* rock-salt InN (space group Fm-3m): MACE-MPA-0 (machine-learned potential) volume 12.9 Å³ per atom [measured: InN (P63mc): volume = 15.39 Å³/atom (diffraction)]
* indium aluminum nitride In2AlN3 (space group #36): PBE volume 14.0 Å³ per atom